Calculated properties

| Crystal | Space group | Case | Functional | Remark | Result | experimental value |
|---|---|---|---|---|---|---|
| NaYS2 | R3m | - | PET-OMat-S (machine-learned potential) | - | mean lattice thermal conductivity at 300 K 3.247 W/(m K); lattice thermal conductivity across the c axis at 300 K 4.001 W/(m K); lattice thermal conductivity along the c axis at 300 K 1.739 W/(m K); mean lattice thermal conductivity at 300 K with a single isotope of each element 3.253 W/(m K) | - |
| Mg₂SSe | I4̄2d, No. 122 | -1% biaxial strain in the (001) plane | PET-OMAD-S+D3(BJ) (machine-learned potential) | - | mean lattice thermal conductivity at 300 K 6.929 W/(m K); lattice thermal conductivity across the c axis at 300 K 6.971 W/(m K); lattice thermal conductivity along the c axis at 300 K 6.847 W/(m K); mean lattice thermal conductivity at 300 K with a single isotope of each element 7.142 W/(m K) | - |
| MgV₂O₆ | C2/m, No. 12 | - | PET-MAD-S 1.6 (machine-learned potential) | doubtful: the cells may differ in a second way, such as a distortion that only some of them made, so their differences needn't come from the stated change | mean lattice thermal conductivity at 300 K 2.868 W/(m K); mean lattice thermal conductivity at 300 K with a single isotope of each element 2.875 W/(m K) | - |
| InGaN₂ | P4̄m2, No. 115 | - | PET-MAD-S 1.6+D3(BJ) (machine-learned potential) | - | mean lattice thermal conductivity at 300 K 95.97 W/(m K); lattice thermal conductivity across the c axis at 300 K 106.6 W/(m K); lattice thermal conductivity along the c axis at 300 K 74.75 W/(m K); mean lattice thermal conductivity at 300 K with a single isotope of each element 102.4 W/(m K) | - |
| emplectite CuBiS₂ | - | - | PET-MAD-S 1.6 (machine-learned potential) | - | mean lattice thermal conductivity at 300 K 2.253 W/(m K); mean lattice thermal conductivity at 300 K with a single isotope of each element 2.256 W/(m K) | thermal conductivity 0.5 W/(m K) (300 K) |
| rhombohedral WS₂ | - | - | PET-OMAD-S+D3(BJ) (machine-learned potential) | - | mean lattice thermal conductivity at 300 K 124.2 W/(m K); lattice thermal conductivity across the c axis at 300 K 183.2 W/(m K); lattice thermal conductivity along the c axis at 300 K 6.329 W/(m K); mean lattice thermal conductivity at 300 K with a single isotope of each element 165.0 W/(m K) | WS2 (P63/mmc): thermal conductivity 53 W/(m K) (bilayer), thermal conductivity 124 W/(m K) (in the basal plane, 295 K), thermal conductivity 2.9 W/(m K) (along c, 295 K, frequency-domain thermoreflectance) |
| ZnTe | F-43m | - | PBEsol | - | mean lattice thermal conductivity at 300 K 22.66 W/(m K); mean lattice thermal conductivity at 300 K with a single isotope of each element 23.92 W/(m K) | thermal conductivity 0.18 W/(cm K), or 18 W/(m K) (300 K, lattice part) |
| Al3BP4 | P-4m2 | - | PET-OMAD-S (machine-learned potential) | - | mean lattice thermal conductivity at 300 K 39.69 W/(m K); lattice thermal conductivity across the c axis at 300 K 42.18 W/(m K); lattice thermal conductivity along the c axis at 300 K 34.71 W/(m K); mean lattice thermal conductivity at 300 K with a single isotope of each element 39.93 W/(m K) | - |
| YScInN₃ | P3m1, No. 156 | -1.5% biaxial strain in the (10-10) plane | PET-MAD-S 1.6 (machine-learned potential) | - | mean lattice thermal conductivity at 300 K 10.77 W/(m K); lattice thermal conductivity across the c axis at 300 K 11.41 W/(m K); lattice thermal conductivity along the c axis at 300 K 9.484 W/(m K); mean lattice thermal conductivity at 300 K with a single isotope of each element 10.77 W/(m K) | - |
| BiCuSeO | P4/nmm, No. 129 | - | PET-OMAD-S (machine-learned potential) | - | mean lattice thermal conductivity at 300 K 1.552 W/(m K); lattice thermal conductivity across the c axis at 300 K 1.995 W/(m K); lattice thermal conductivity along the c axis at 300 K 0.666 W/(m K); mean lattice thermal conductivity at 300 K with a single isotope of each element 1.554 W/(m K) | thermal conductivity 0.52 W/(m K) (298 K, lattice part, undoped), thermal conductivity 0.86 W/(m K) (300 K, total, undoped), thermal conductivity 0.9 W/(m K) (298 K, lattice part) |
| B3 ZnO | - | +2.25% shear strain between [001] and [110] | PET-OMat-S (machine-learned potential) | - | mean lattice thermal conductivity at 300 K 51.25 W/(m K); mean lattice thermal conductivity at 300 K with a single isotope of each element 56.38 W/(m K) | unstrained ZnO (P63mc): thermal conductivity 60 W/(m K) (ceramic, 298 K, 0.5% porosity) |
| Zn2SSe | P3m1 | - | PET-OMat-S+D3(BJ) (machine-learned potential) | - | mean lattice thermal conductivity at 300 K 16.31 W/(m K); lattice thermal conductivity across the c axis at 300 K 17.15 W/(m K); lattice thermal conductivity along the c axis at 300 K 14.63 W/(m K); mean lattice thermal conductivity at 300 K with a single isotope of each element 17.02 W/(m K) | - |
| B1 BaS | - | - | PBEsol | - | mean lattice thermal conductivity at 300 K 7.420 W/(m K); mean lattice thermal conductivity at 300 K with a single isotope of each element 7.459 W/(m K) | - |
| monoclinic HfO2 | P21/c | +2% biaxial strain in the (010) plane | PET-OMat-S (machine-learned potential) | - | mean lattice thermal conductivity at 300 K 6.716 W/(m K); mean lattice thermal conductivity at 300 K with a single isotope of each element 6.731 W/(m K) | unstrained HfO2 (monoclinic, P21/c): thermal conductivity 1.14 W/(m K) |
| ZnCd₅Se₆ | P31m, No. 157 | - | PET-OMat-S (machine-learned potential) | - | mean lattice thermal conductivity at 300 K 4.946 W/(m K); lattice thermal conductivity across the c axis at 300 K 4.796 W/(m K); lattice thermal conductivity along the c axis at 300 K 5.246 W/(m K); mean lattice thermal conductivity at 300 K with a single isotope of each element 5.001 W/(m K) | - |
| Cd₄SSeTe₂ | P4̄2m, No. 111 | - | PBEsol | doubtful | mean lattice thermal conductivity at 300 K 3.784 W/(m K); lattice thermal conductivity across the c axis at 300 K 3.894 W/(m K); lattice thermal conductivity along the c axis at 300 K 3.566 W/(m K); mean lattice thermal conductivity at 300 K with a single isotope of each element 3.829 W/(m K) | - |
| NaGaO₂ | I4̄2d, No. 122 | - | PET-OMAD-S (machine-learned potential) | - | mean lattice thermal conductivity at 300 K 6.959 W/(m K); lattice thermal conductivity across the c axis at 300 K 7.177 W/(m K); lattice thermal conductivity along the c axis at 300 K 6.525 W/(m K); mean lattice thermal conductivity at 300 K with a single isotope of each element 6.978 W/(m K) | - |
| lautite (CuAsS) | - | - | PET-OMat-S (machine-learned potential) | - | mean lattice thermal conductivity at 300 K 6.116 W/(m K); mean lattice thermal conductivity at 300 K with a single isotope of each element 6.144 W/(m K) | - |
| CaWO₄ | P2/c, No. 13 | - | PBEsol | doubtful: two programs disagree under PBEsol | mean lattice thermal conductivity at 300 K 3.646 W/(m K); mean lattice thermal conductivity at 300 K with a single isotope of each element 3.655 W/(m K) | CaWO4 (I41/a): thermal conductivity 4.6 W/(m K) (single crystal) |
| CaCd2Sb2 | P-3m1 | - | PET-OMAD-S (machine-learned potential) | doubtful | mean lattice thermal conductivity at 300 K 1.533 W/(m K); lattice thermal conductivity across the c axis at 300 K 1.659 W/(m K); lattice thermal conductivity along the c axis at 300 K 1.281 W/(m K); mean lattice thermal conductivity at 300 K with a single isotope of each element 1.538 W/(m K) | thermal conductivity 1.06 W/(m K) (295 K, less the electrons' part, measured total less a negligible Wiedemann-Franz part) |
| permingeatite (Cu₃SbSe₄) | - | - | PET-OMAD-S (machine-learned potential) | - | mean lattice thermal conductivity at 300 K 3.708 W/(m K); lattice thermal conductivity across the c axis at 300 K 3.881 W/(m K); lattice thermal conductivity along the c axis at 300 K 3.362 W/(m K); mean lattice thermal conductivity at 300 K with a single isotope of each element 3.737 W/(m K) | thermal conductivity 2.91 W/(m K) (polycrystal, 300 K), thermal conductivity 3 W/(m K) |
| CuPN2 | I-42d | - | PET-OMat-S+D3(BJ) (machine-learned potential) | - | mean lattice thermal conductivity at 300 K 13.23 W/(m K); lattice thermal conductivity across the c axis at 300 K 11.26 W/(m K); lattice thermal conductivity along the c axis at 300 K 17.17 W/(m K); mean lattice thermal conductivity at 300 K with a single isotope of each element 13.29 W/(m K) | - |
| Ga₂AlN₃ | P3m1, No. 156 | - | PET-MAD-S 1.6 (machine-learned potential) | - | mean lattice thermal conductivity at 300 K 136.5 W/(m K); lattice thermal conductivity across the c axis at 300 K 150.7 W/(m K); lattice thermal conductivity along the c axis at 300 K 108.1 W/(m K); mean lattice thermal conductivity at 300 K with a single isotope of each element 152.8 W/(m K) | - |
| Zn3SeTe2 | P-4m2 | - | PET-MAD-S 1.6 (machine-learned potential) | - | mean lattice thermal conductivity at 300 K 14.42 W/(m K); lattice thermal conductivity across the c axis at 300 K 15.54 W/(m K); lattice thermal conductivity along the c axis at 300 K 12.18 W/(m K); mean lattice thermal conductivity at 300 K with a single isotope of each element 14.97 W/(m K) | - |